- LaNi₂Ge₂ (I4/mmm, no. 139): DFT (PBE) computed band gap 0.00 eV [expt.: band gap 0 eV (a metal, no gap)]